First-principles data

At the GGA-PBEsol level, InGaAsBi (R3m) shows a wavenumber of the lowest-lying optical phonon at the Brillouin zone centre (negative if imaginary) of 34.20 cm^-1. According to MACE-MPA-0+D3(BJ) (machine-learned potential), Sr2CaZr2O7 (I4mm) has a wavenumber of the lowest-lying optical phonon at the Brillouin zone centre (negative if imaginary) of -129.8 cm^-1. At the GGA-PBEsol level, α-Na2MoO4 (-1% uniaxial strain along [001]) shows a wavenumber of the lowest-lying optical phonon at the Brillouin zone centre (negative if imaginary) of 113.2 cm^-1, a mean clamped-ion dielectric constant of 2.947, a long-wavelength refractive index n_∞ averaged over polarisation directions of 1.717 and a signed birefringence (n_ε − n_ω) of -0.005. Measurements on unstrained Na2MoO4 (Fd-3m) find a refractive index of 1.714 (powder, at 589 nm, grain immersion). According to MACE-MPA-0 (machine-learned potential), Ac2ZnSn (Fm-3m) (+1% biaxial strain in the (001) plane) has a wavenumber of the lowest-lying optical phonon at the Brillouin zone centre (negative if imaginary) of 67.52 cm^-1. At the GGA-PBE level, Cs2O (R-3m) shows a wavenumber of the lowest-lying optical phonon at the Brillouin zone centre (negative if imaginary) of 46.84 cm^-1. According to RPBE, Hg2O (Pn-3m) has a wavenumber of the lowest-lying optical phonon at the Brillouin zone centre (negative if imaginary) of -414.3 cm^-1. At the LDA level, a sheet of BAs shows a wavenumber of the lowest-lying optical phonon at the Brillouin zone centre (negative if imaginary) of 213.7 cm^-1. At the GGA-PBEsol level, ordered Ta0.5Nb0.5C (#166) (+2.25% uniaxial strain along [0001]) shows a wavenumber of the lowest-lying optical phonon at the Brillouin zone centre (negative if imaginary) of 94.12 cm^-1.